NaBaYSe₃ (Cmcm); DFT-HSE06; calculated band gap: 2.37 eV
Ga2Sn2S5 (Pna21); DFT-r2SCAN; volume: 24.2 Å³ per atom; vs expt.: volume 23.33 Å³/atom (diffraction)
Sc₃Ni₂Al₄ (P6̄); DFT-r2SCAN; density: 4.01 g/cm³; energy above competing phases: 12 meV/atom; cohesive energy: 4.60 eV/atom; states at Fermi level: 0.30 per eV per atom
ScMo₂O₆ (P2₁/c), (101̄) slab; DFT-r2SCAN; work function: 5.27 eV
Cu2InGaO4 (P-3m1); DFT-r2SCAN; volume: 12.3 Å³ per atom
RhAsSe (P2₁3); DFT-r2SCAN; density: 8.02 g/cm³; energy above competing phases: 10 meV/atom; cohesive energy: 4.28 eV/atom; vs expt.: RhAsSe (pyrite-type derivative): density 8.16 g/cm³ (298 K, X-ray density)
Mn₂Fe (I4/mmm); DFT-r2SCAN; energy of the cheapest swap of two unlike atoms: -0.08 eV
Pd₃CuZn₄ (P4/mmm); DFT-r2SCAN; density: 9.81 g/cm³; energy above competing phases: 20 meV/atom; cohesive energy: 3.21 eV/atom; states at Fermi level: 0.28 per eV per atom
Ga₂TeSe₂ (I4₁md), start: r²SCAN; G₀W₀@r2SCAN; least direct gap by G0W0 from r2SCAN: 3.09 eV; excess of the least direct gap over the band gap by G0W0 from r2SCAN: 0.02 eV
Y₇BeIn₈Te₁₆ (C2); DFT-r2SCAN; volume: 33.2 Å³ per atom
VNiB (Cmcm); DFT-r2SCAN; magnetic moment: 0.00 μB per atom
Ge3Si (P-4m2); DFT-r2SCAN; formation energy: 0.01 eV per atom